DFT results

| compound | space group | case | theory | result | experiment |
|---|---|---|---|---|---|
| BaSrHfZrO6 | P4_2/mmc | - | GGA-PBEsol | volume per atom 14.2 Å^3/atom | - |
| zinc sulfide | P6_422 | - | PBE+D3(BJ) | volume per atom 17.6 Å^3/atom | ZnS (10-layer polytype, P63mc): volume 19.76 Å³/atom (diffraction) |
| Ga3P2As | P3m1 | (0001) in-plane biaxial strain of +1.6%, no out-of-plane cell relaxation | LDA+SOC | harmonic average of the effective mass of holes over crystal directions 0.134 m0 | - |
| GeBi2Te4 | - | two-dimensional (2D) nanosheet, under an in-plane biaxial strain of +1.6% | GGA-PBEsol | strain energy per atom 3.732 meV/atom; average in-plane stress σ2D (+ tensile, − compressive) 1.606 N/m | - |
| TiWC2 (titanium tungsten carbide) | Pmm2 | - | r²SCAN | density 9.962 g/cm³; average distance from each atom to its closest neighbor 2.176 Å; unit-cell parameter a 2.787 Å; lattice parameter b 2.956 Å; lattice parameter c 5.174 Å; average distance from the Ti site to its 6 nearest neighbors 2.237 Å | - |
| Cd3Hg2S2Te3 | Cm | - | PET-OMat-S (machine-learned potential) | Voigt–Reuss–Hill shear modulus 14.17 GPa; polycrystalline Young's modulus (Hill) 37.89 GPa | - |
| tungsten carbide | R3m | - | vdW-DF-C09 | volume per atom 10.4 Å^3/atom | WC (P-6m2): volume 10.38 Å³/atom (300 K, diffraction) |
| beta-tellurium trioxide | - | at p = 10 GPa | HSE06@PBE | calculated VBM–CBM gap 2.87 eV | TeO3 (VF3-type rhombohedral (phase I, beta-TeO3), R-3c) at ambient pressure: band gap 3.25 eV (powder) |
| Hf3CoRu2B3 (hafnium cobalt ruthenium boride) | Amm2 | (100) biaxial strain, ε = -1% | MACE-MPA-0 (machine-learned potential) | volume per atom 12.6 Å^3/atom | - |
| Mg2CdZnO4 (magnesium cadmium zinc oxide) | C2/m | (100) biaxial strain, ε = -1% | CHGNet 0.3.0 (machine-learned potential) | volume per atom 10.8 Å^3/atom | - |
| Mn3Co3S8 (manganese cobalt sulfide) | R-3m | (0001) in-plane biaxial strain of +2.4%, no out-of-plane cell relaxation | BLYP | DOS within ~0.4 eV of EF 0.609 states/eV per atom; spin polarization P close to the Fermi level 24.81 %; maximum site-projected spin moment 3.002 μB | - |
| Ge2SiN4 | Cc | +1.2% shear deformation between [100] and [010] | PET-OMAD-S (machine-learned potential) | strain energy per atom 0.813 meV/atom; shearing stress 1.988 GPa | - |
| ordered MoSe0.5Te1.5 | P3m1 | -2% strain applied along the [0001] axis | rVV10 | volume per atom 24.8 Å^3/atom | - |
| Ta3Cr8Al | P3m1 | - | GGA-PBE | maximum site-projected spin moment 0.000 μB | - |
| ordered Sn0.4Ge0.6Se | C2/m | - | GGA-PBE | volume per atom 24.8 Å^3/atom | - |
| Ni2PdSn intermetallic | F-43m | using the Ni2CuSn cell parameters | GGA-PBE | DOS within ~0.2 eV of EF 0.616 states/eV per atom; average band velocity magnitude at EF 5.414 10⁵ m/s; maximum site-projected spin moment 0.000 μB | - |